{"formula": "Cs2YAsSe", "sg": "P-6m2, No. 187", "case": "+2% biaxial strain in the (0001) plane", "xc": "LDA", "strain along the (0001) plane normal [%]": -1.279}
{"formula": "CdZnIn4O8", "sg": "F-43m, No. 216", "case": "+1.5% uniaxial strain along [001]", "xc": "PBEsol", "E(ε) − E(0) [meV/atom]": 0.941, "uniaxial normal stress (compression negative) [GPa]": 1.448}
{"formula": "La2ScAlO6", "sg": "P4/mmm, No. 123", "xc": "r2SCAN", "calculated bandgap energy [eV]": 3.45}
{"formula": "InGaAl2O6", "sg": "Cm, No. 8", "xc": "mBJ", "electron effective mass [m0]": 0.39}
{"formula": "W2Zr2S5Se3", "sg": "P3m1, No. 156", "xc": "rev-vdW-DF2", "density of states N(E) averaged over approximately E_F ± 0.4 eV [states/eV per atom]": 0.267}
{"formula": "In2GaN3", "sg": "I-4m2, No. 119", "xc": "MACE-MPA-0 (machine-learned potential)", "enthalpy of formation [eV per atom]": -0.11}
{"formula": "Pb2ZrSnO6", "sg": "R3m, No. 160", "xc": "SevenNet-0 (machine-learned potential)", "ΔE (vs. P4mm phase) [meV/atom]": -14.49}
{"formula": "MgMnSeTe", "sg": "Pmm2, No. 25", "xc": "PET-OMat-S (machine-learned potential)", "remark": "not the ground state", "bulk modulus [GPa]": 41}
{"formula": "Al3GaO6", "sg": "R3, No. 146", "xc": "LDA", "atomic volume [Å3/atom]": 8.6}
{"formula": "InOF", "sg": "Fddd, No. 70", "xc": "HSE06@PBE", "calculated minimum direct band gap [eV]": 3.055}
{"formula": "InTlSe2", "sg": "I4/mcm, No. 140", "xc": "LDA", "atomic volume [Å3/atom]": 24.7, "experiment": "volume 27.77 Å³/atom (diffraction)"}
{"formula": "Ba2BiTaO6", "sg": "R-3", "xc": "PBEsol", "remark": "doubtful: it includes the strain energy of another functional's geometry", "ΔE (vs. C2/m phase) [meV/atom]": 0.84}
{"formula": "LaYAl2O6", "sg": "I-42m", "case": "on the lattice of LaBiAl2O6", "xc": "PBEsol", "average nearest-neighbor distance [angstrom]": 2.012, "average Y-site bond length (12 nearest neighbors) [angstrom]": 2.673}
{"formula": "ZrCrN2", "sg": "R-3m, No. 166", "xc": "MACE-MPA-0 (machine-learned potential)", "elastic stiffness constant C44 [GPa]": 117.4, "Poisson's ratio (Voigt–Reuss–Hill average)": 0.297, "longitudinal sound speed in the polycrystalline material [km/s]": 7.242, "speed of sound (shear waves, polycrystal) [km/s]": 3.894, "elastic Debye temperature θ_D [K]": 594.6}
{"formula": "Li6CdZn", "sg": "R-3m, No. 166", "case": "-3.6% biaxial strain in the (0001) plane, other dimensions held", "xc": "PBEsol", "average nearest-neighbor distance [angstrom]": 2.677, "d_min(Li–first shell) [angstrom]": 2.662, "maximum first-shell Li–neighbour separation r_max [angstrom]": 3.164}
{"formula": "Hf2Ti2C3N", "sg": "R3m, No. 160", "case": "at 6 GPa", "xc": "TPSS", "density of states N(E) averaged over approximately E_F ± 0.2 eV [states/eV per atom]": 0.179}